Task: estimate the rVV10 result for monoclinic Br6CdGe2 in #12.
Answer: volume 29.9 Å³/atom

In experiments on H2MgO2 (P-3m1), the volume is 8.20 Å³/atom (diffraction).
Task: estimate the optB86b-vdW result for monoclinic H2MgO2 in #8.
Answer: volume 7.8 Å³/atom

Q: What does DFT (PBEsol) give for tetragonal MoPdTa2 in #123?
A: The volume is 16.3 Å³/atom.

Task: estimate the DFT (PBEsol) result for tetragonal Nb2Ru3Y in #123.
Answer: volume 16.8 Å³/atom

Task: estimate the PET-MAD-S 1.6 (machine-learned potential) result for monoclinic Al6As4GaSb3 in #12.
Answer: volume 20.6 Å³/atom

Q: What does hybrid DFT (HSE06) give for orthorhombic HfMoPt4 in #47?
A: The volume is 15.8 Å³/atom.

Task: estimate the DFT (PBEsol) result for rhombohedral Al3As5Ga2 in #160 (external pressure of 4 GPa).
Answer: volume 21.7 Å³/atom

Q: What does DFT (r2SCAN) give for orthorhombic Al5Ti3 in #47?
A: The volume is 15.8 Å³/atom.

Task: estimate the DFT (r2SCAN) result for orthorhombic Ge2Ru in #58.
Answer: volume 16.7 Å³/atom

Q: What does DFT (PBEsol) give for rhombohedral As4Ga3In2Sb in #160 (biaxial ε_∥ = -1%, (0001) plane)?
A: The volume is 25.7 Å³/atom.

Q: What does r2SCAN+D4 give for trigonal AlAsGaSb in #156?
A: The volume is 25.6 Å³/atom.

Q: What does r2SCAN+D3(BJ) give for orthorhombic Hf2N2TaTi in #38?
A: The volume is 13.9 Å³/atom.

Task: estimate the vdW-DF3-opt2 result for tetragonal CaCs2I4 in #139.
Answer: volume 48.9 Å³/atom

Task: estimate the SevenNet-0 (machine-learned potential) result for tetragonal FK2NbO3 in #107.
Answer: volume 16.1 Å³/atom

Task: estimate the MACE-MPA-0 (machine-learned potential) result for rhombohedral AgSbSr2 in #166.
Answer: volume 32.0 Å³/atom

Task: estimate the SCAN result for tetragonal InPPt5 in #123.
Answer: volume 15.3 Å³/atom